Computed values

Q: What does HSE give for B2 TiRu (space group Pm-3m, #221)?
A: The density of states within about 0.2 eV of the Fermi energy is 0.163 states/eV per atom and the ⟨v$_F$⟩ is 8.291 10⁵ m/s.

Q: What does GGA-PBEsol give for ZrRhAl$_2$ (space group P4/mmm, #123)?
A: The lowest optical phonon frequency at Γ (imaginary shown as negative) is 139.3 cm⁻¹.

Q: What does r2SCAN+D3(BJ) give for V$_4$I$_3$Br$_5$ (space group Cm, #8) (remark: not the ground state)?
A: The average distance d$_{avg}$ from I to the 3 nearest atoms is 2.821 Å and the average distance d$_{avg}$ from Br to the 3 nearest atoms is 2.655 Å.

Task: estimate the r2SCAN+SOC result for Ti$_4$C$_5$ (space group I4/m, #87).
Answer: heat of formation -0.2 eV/atom

Task: estimate the r²SCAN result for PbCd2SeTe2 (space group Cm) (-1.5% uniaxial strain along [010]).
Answer: distance from Te to its farthest first-shell neighbor 3.102 Å and mean ε$_{trans}$ 0.498 %

Q: What does r²SCAN give for PBiO$_5$ (space group C2/c, #15)?
A: The D$_{calc}$ is 5.535 g/cm^3, the mean nearest-neighbor separation is 1.681 Å, the cell length a is 7.054 Å, the b-axis length is 8.320 Å, the c is 7.335 Å and the conventional-cell β is 116.9 degrees.

Q: What does OFR2 give for NbIr3 (space group Pm-3m) (+3% uniaxial strain along [110], other dimensions held)?
A: The density of states within about 0.2 eV of the Fermi energy is 0.403 states/eV per atom, the ⟨v$_F$⟩ is 5.998 10⁵ m/s, the elastic strain energy is 24.29 meV atom⁻¹ and the stress along the uniaxial loading direction (positive for tension) is 17.19 GPa.

Experiment gives AuIn2 (Fm-3m) a volume of 22.91 Å³/atom (diffraction).
Q: What does HSE give for fluorite-type AuIn$_2$?
A: The mean atomic volume is 24 Å^3/atom.

Q: What does mBEEF give for AlB2-type niobium diboride (space group P6/mmm, #191)?
A: The mean atomic volume is 9 Å^3/atom.

Task: estimate the GGA-PBEsol result for AgAl$_4$Si (space group R-3m, #166).
Answer: resistivity ρ at 300 K 16 micro-ohm cm

Q: What does HSE give for Li$_2$SrSiO$_4$ (lithium strontium orthosilicate) (space group I-42m, #121)?
A: The theoretical bandgap is 7.0 eV.

Experiment gives Ba2YTaO6 (Fm-3m) a band gap of 4.6 eV (powder, diffuse reflectance).
Task: estimate the HSE result for Ba$_2$YTaO$_6$ (barium yttrium tantalate) (space group C2/m, #12).
Answer: theoretical bandgap 5.1 eV

Task: estimate the PET-OMAD-S (machine-learned potential) result for HfSnO$_4$ (space group P2/c, #13).
Answer: mean atomic volume 14 Å^3/atom

Q: What does GGA-PBEsol give for BaMgPH (space group P6$_3$mc, #186) (under biaxial strain of -1% in the (0001) plane)?
A: The lowest optical phonon frequency at Γ (imaginary shown as negative) is 68.94 cm⁻¹, the average high-frequency dielectric constant is 7.141 and the direction-averaged n(0) is 2.672.

Task: estimate the r²SCAN result for Cs$_2$BaCaZnSe$_4$ (space group Cm, #8) (+3% (010) biaxial strain, out-of-plane dimension fixed).
Answer: theoretical bandgap 2.0 eV

Task: estimate the r²SCAN result for BaMgAu (space group P-6m2, #187).
Answer: D$_{calc}$ 6.301 g/cm^3, mean nearest-neighbor separation 3.052 Å, cell length a 4.767 Å, c 4.801 Å and ⟨d⟩ from the Au site to its 3 NNs 2.752 Å

Task: estimate the PBEsol+SOC result for Lu$_3$Ni$_2$O$_6$ (space group I4/mmm, #139) (in the unit cell of La$_3$Ni$_2$O$_6$) (remark: doubtful).
Answer: net magnetization 0.0 μB/atom

Q: What does r²SCAN give for CaLaNi2Si4 (space group Amm2) (at 4 GPa)?
A: The mean atomic volume is 17 Å^3/atom.

Q: What does GGA-PBEsol give for RuPt$_3$ (space group Pm-3m, #221)?
A: The mean atomic volume is 15 Å^3/atom.

Q: What does TASK give for KPbIrH$_6$ (space group F-43m, #216)?
A: The effective mass of electrons is 0.59 m₀.

Q: What does AM05 give for MgScGa$_2$ (space group P4/mmm, #123)?
A: The mean atomic volume is 18 Å^3/atom.

Task: estimate the r²SCAN result for InGaAs$_2$ (space group Cm, #8).
Answer: ⟨d⟩ from the As site to its 4 NNs 2.553 Å

Task: estimate the GGA-PBEsol result for MgLaMn$_2$Al (space group I-4m2, #119).
Answer: net magnetization 0.4 μB/atom

Q: What does HSE give for HfRuIrSi$_2$ (space group I-4m2, #119) (remark: without LO-TO splitting)?
A: The ω$_{max}$(Γ) is 559 cm⁻¹.

Q: What does HSE give for Ti$_2$AuC MAX phase?
A: The theoretical bandgap is 0.0 eV.

Q: What does PET-OMAD-S (machine-learned potential) give for Al$_3$P$_2$As (space group Imm2, #44) (under biaxial strain of -0.8% in the (001) plane)?
A: The mean atomic volume is 21 Å^3/atom.

Q: What does evGW0@r2SCAN give for Mg4STe3 (space group R3m)?
A: The theoretical bandgap is 3.4 eV.

Task: estimate the SOGGA result for BaSrF$_2$ (space group R-3m, #166).
Answer: Voigt–Reuss–Hill shear modulus 16.31 GPa, aggregate Young's modulus Y (VRH) 42.75 GPa, C$_{11}$ 61.40 GPa, C$_{12}$ 28.11 GPa, C$_{13}$ 23.77 GPa and C$_{33}$ 64.61 GPa

As measured, AuIn (phase not stated) has a band gap of 0 eV (a metal, no gap).
Task: estimate the LDA result for AuIn (space group P6$_3$/mmc, #194).
Answer: theoretical bandgap 0.0 eV

Q: What does GGA-PBEsol give for Cu$_2$InAlSeS$_3$ (space group P1, #1) (remark: without LO-TO splitting)?
A: The ω$_{max}$(Γ) is 416 cm⁻¹.

Q: What does mBEEF give for Ba$_2$PdCuSb$_2$ (space group P-6m2, #187)?
A: The heat of formation is -1.0 eV/atom.

Task: estimate the r²SCAN result for SrB$_2$Te$_4$ (space group Cccm, #66).
Answer: effective mass of electrons 0.39 m₀